Calculated properties

Task: estimate the HSE result for scandium at the calcium position in orthorhombic calcium titanium oxide (1 in 8).
Answer: computed maximum bandgap in the neighbourhood of the Fermi energy 3.943 eV and computed HOMO-LUMO gap 0.000 eV
In the lab, undoped CaTiO3 (Pnma) shows a band gap of 3.2 eV (powder, 295 K, UV-vis absorption).

Q: What does HSE12 give for the (11-20) surface of PtNi2Si3 [R3m] (5.6 Å film) (remark: doubtful: the cells may differ in a second way, such as a distortion that only some of them made, so their differences needn't come from the stated change)?
A: The E_vac − EF is 4.93 eV.

Q: What does GGA-PBEsol give for triclinic FrAgSnCl5F [P1]?
A: The V/N is 31.0 Å^3/atom.

Q: What does r²SCAN give for orthorhombic FePt2Mn [Cmmm]?
A: The longitudinal acoustic velocity (polycrystalline average) is 4.508 km/s, the transverse elastic wave velocity in the polycrystal is 2.231 km/s and the elastic-constant Debye temperature TD is 305.6 K.

Q: What does r²SCAN give for the (100) facet of orthorhombic TiIr2 [Cmmm] (7.7 Å film)?
A: The DOS within ~0.2 eV of EF is 0.828 states/eV per atom.

Q: What does DD-r²SCANH give for aluminum at the zinc position (4-fold site) in triclinic CrZnSF5 [P1] (1 in 4)?
A: The computed maximum bandgap in the neighbourhood of the Fermi energy is 3.692 eV, the computed HOMO-LUMO gap is 3.692 eV, the net spin magnetic moment per cell is 11 μB and the largest local spin magnetic moment μ_spin is 2.593 μB.

Q: What does LDA give for the (101) facet of tetragonal Zr2TiZn3 [P4/mmm] (12.2 Å film)?
A: The DOS within ~0.2 eV of EF is 0.965 states/eV per atom.

Task: estimate the GGA-PBEsol result for rhombohedral Yb3Pt4 [R-3].
Answer: DOS within ~0.4 eV of EF 6.564 states/eV per atom